DFT results

Ag2Al (space group C2/c); r2SCAN; atomic volume: 16 Å³ per atom
PbMg2SrGe (space group No. 107); r2SCAN; atomic volume: 26 Å³ per atom
Ba2SrMgS4 (space group P2/m); HSE06; atomic volume: 27 Å³ per atom
C6H10BrNPbS2 (space group No. 2); rVV10; atomic volume: 12 Å³ per atom
tungsten diboride (WB2) (space group No. 166); PBEsol; atomic volume: 9 Å³ per atom [experiment: WB2 (P6/mmm): volume = 8.03 Å³/atom (diffraction)]
Au3AgPd20 (space group No. 139), +2.4% uniaxial strain along [110]; EAM (force field); atomic volume: 15 Å³ per atom
In3S4 (space group No. 227), +0.5% uniaxial strain along [001]; PET-MAD-S 1.6 (machine-learned potential); atomic volume: 24 Å³ per atom [experiment: unstrained In3S4 (Fd-3m): volume = 22.02 Å³/atom (diffraction)]
Mo2ZnC (space group R-3m); HSE06; atomic volume: 13 Å³ per atom
W4Mo5 (space group No. 164); OFR2; atomic volume: 16 Å³ per atom
GaAlCu3NiHf2 (space group No. 156); PET-OMat-S (machine-learned potential); atomic volume: 15 Å³ per atom
GaAu2Zn (space group No. 194), at 7.5 GPa; r2SCAN; atomic volume: 16 Å³ per atom
B1 chromium monocarbide, -2% biaxial strain in the (001) plane; r2SCAN (remark: doubtful); atomic volume: 9 Å³ per atom
Bi2Cd (space group No. 164); PBEsol+D3; atomic volume: 29 Å³ per atom
LaGeTe3 (space group No. 162); rev-vdW-DF2; atomic volume: 36 Å³ per atom
AlZnNi4Hf2 (space group No. 164); M06-SX; atomic volume: 14 Å³ per atom
Ge3Si3C2 (space group Pmm2), -3.6% uniaxial strain along [001]; CHGNet 0.3.0 (machine-learned potential) (remark: doubtful: it relaxed to a cell whose proportions differ from the given one's by over 8%); atomic volume: 16 Å³ per atom